DFT results

crystal, symmetry, theory, calculated bandgap energy Eg from HISS [eV], offset of the lowest direct gap above the band gap calculated with HISS [eV], expt.
CuGaSeS, "I2_12_12_1, No. 24", HISS, 2.27, 0.00, CuGaSeS (I-42d): band gap = 2.08 eV (experimental value quoted from Samanta)